DFT results

Compound; Space group; Theory; Mean atomic volume [Å³ per atom]; experimental value
FePt2Ni; Pmmm; EAM (force field); 13; -
Eu2 S1 Te1; P4/mmm; PET-OMat-S (machine-learned potential); 31; -
Al1 O3 Y1; R-3c; PBEsol; 10; Al1 O3 Y1 (P63/mmc): volume = 12.34 Å³/atom (diffraction)
lithium thiogallate (LiGaS2); P-3m1; PET-OMAD-S+D3(BJ) (machine-learned potential); 16; LiGaS2 (Pna21): volume = 19.90 Å³/atom (diffraction)